| compound | symmetry | experiment | theory | average volume per atom [Å3/atom] |
|---|---|---|---|---|
| monoclinic Na2TlNpS4 | P2/m | - | DFT (r2SCAN) | 24.4 |
| CaGe5Br12 | C2/m | - | r2SCAN+rVV10 | 29.6 |
| Mg2SiO4 | P-3m1 | Mg2SiO4 (Pnma): volume 10.34 Å³/atom (296 K, diffraction) | DFT (r2SCAN) | 10.4 |
| hexagonal Y3Co4Ni2 | P-6m2 | - | DFT (r2SCAN) | 17.5 |